| Compound | Space group | System | Method | Remark | Volume per atom [Å³/atom] | experimental value |
|---|---|---|---|---|---|---|
| triclinic CaGe2O5 | - | at 3 GPa | PET-OMat-S+D3(BJ) (machine-learned potential) | - | 11 | CaGe2O5 (P-1) at ambient pressure: volume = 11.35 Å³/atom (diffraction) |
| NiSc3 | #63 | -3% biaxial strain in the (001) plane | r²SCAN | - | 20 | - |
| Co2Si2Zr | #139 | -2% uniaxial strain along [100] | r²SCAN | - | 13 | - |
| ordered Mg0.2Cd0.8S0.8Te0.2 | #160 | -1.2% uniaxial strain along [0001] | MACE-MPA-0 (machine-learned potential) | - | 27 | - |
| In3NiRh2Y3 | #189 | - | r²SCAN | - | 21 | - |
| vacancy-ordered double perovskite Cl6Cs2Pt | - | - | WC | - | 29 | volume = 29.41 Å³/atom (diffraction) |
| S4SnW | #59 | - | LDA | doubtful: it relaxed to a cell whose proportions differ from the given one's by over 8% | 20 | - |
| ErO8Tl3V2 | #164 | - | r²SCAN | - | 17 | - |
| CsMg4Bi3 | P4/mmm | - | PET-OMat-S (machine-learned potential) | - | 35 | - |
| HgSbZn | #186 | - | PBEsol | - | 24 | - |
| Ir2NP3 | #4 | - | SevenNet-l3i5 (machine-learned potential) | doubtful: it relaxed to a cell whose proportions differ from the given one's by over 8% | 15 | - |
| wurtzite ZnO | P63mc | +1.2% biaxial strain in the (10-10) plane | PET-OMat-S+D3(BJ) (machine-learned potential) | - | 12 | unstrained ZnO (P63mc): volume = 11.90 Å³/atom (293 K, diffraction) |